cobalt carbide (Co2C) [Pnnm], under biaxial strain of -0.75% in the (001) plane by r²SCAN → cell parameter a 4.288 angstrom, b lattice parameter 4.290 angstrom, lattice parameter c 2.871 angstrom, mass density 8.170 g/cm³, average distance from each atom to its closest neighbor 1.869 angstrom, shortest center-to-vertex distance in the C coordination polyhedron 1.869 angstrom; vs lab value: Co2C (Pnnm): a = 4.371, b = 4.447, c = 2.897 Å (diffraction, on the paper's own axes); unstrained Co2C (Pnnm): density = 7.651 g/cm³ (X-ray)
3R-NbSe2 by r2SCAN+D3(BJ) → volume per atom 22.0 Å³ per atom; vs lab value: volume = 21.62 Å³/atom (diffraction)
Mn-Fe-Ga compound Mn2FeGa [F-43m], under biaxial strain of -1% in the (001) plane by PBEsol (remark: doubtful) → magnetic moment 0.27 μB per atom; vs lab value: unstrained Mn2FeGa (tetragonal Heusler (D0_22-type), I4/mmm): saturation moment per atom = 0.1775 μB (5 K, magnetometry)
magnesium sulfide (MgS) [P6_3mc], P63mc starting geometry by PET-OMAD-S (machine-learned potential) → isotropic shear modulus μ (Hill approximation) 17.00 GPa, Young's modulus (Voigt–Reuss–Hill average) 46.28 GPa, relative energy E_rel (reference: P42/mnm structure) -24.36 meV atom⁻¹, VRH Poisson's ratio 0.361, longitudinal sound velocity vl (polycrystalline) 6.140 km/s, vt (polycrystal) 2.861 km/s
kesterite ZnAg2SiS4 by PET-OMat-S (machine-learned potential) → isotropic shear modulus μ (Hill approximation) 20.72 GPa, Young's modulus (Voigt–Reuss–Hill average) 55.87 GPa, elastic stiffness c11 83.91 GPa, elastic stiffness c12 54.28 GPa, elastic stiffness c13 51.06 GPa, elastic stiffness c33 73.98 GPa
Cu2CrBr6 [R-3], on the lattice of Cu2MoBr6 by rVV10 (remark: without LO-TO splitting) → maximum zone-center phonon frequency (no LO-TO splitting) 225 1/cm
Mo-In compound Mo3In [P4/mmm] by PBEsol (remark: without LO-TO splitting) → maximum zone-center phonon frequency (no LO-TO splitting) 269 1/cm
indium gallium nitride (In2GaN3) [P-3m1], at a pressure of 5 GPa by r²SCAN → volume per atom 11.3 Å³ per atom